First-principles data

Pt$_3$Au$_6$ZnHg$_2$ in Cmm2, -1% biaxial strain in the (100) plane
functional: HSEsol
V/N: 16.5 A^3/atom

In$_2$AlPAs$_2$ in Cm
functional: rev-vdW-DF2
V/N: 25.9 A^3/atom

Mg$_2$Hg$_2$S$_3$Se in R3m, -1% biaxial strain in the (11-20) plane
functional: hybrid DFT (HSE06)
remark: without LO-TO splitting
highest-frequency Γ mode without LO–TO splitting: 369 1/cm

Al$_6$P$_5$As in C222
functional: DFT (r2SCAN)
m$_e$*: 0.32 m₀

GaIn4As5 in Cm
functional: TASK
theoretical minimum vertical band gap: 0.697 eV
measured: In0.8Ga0.2As (alloy, zinc blende, F-43m): band gap = 0.51 eV (film, 300 K, photoluminescence)

Mg$_2$Cd$_2$STe$_3$ in Cm, -1.2% biaxial strain in the (001) plane
functional: DFT (r2SCAN)
E$_{strained}$ − E$_{unstrained}$: 1.540 meV/atom
average in-plane stress (tensile positive): -0.654 GPa

Ti$_2$W$_3$C$_5$ in Amm2
functional: AM05
density of states N(E) averaged over approximately E$_F$ ± 0.2 eV: 0.736 states/eV per atom

BeCuAgGeSe$_4$ in I$\bar{4}$
functional: hybrid DFT (HSE06)
V/N: 21.8 A^3/atom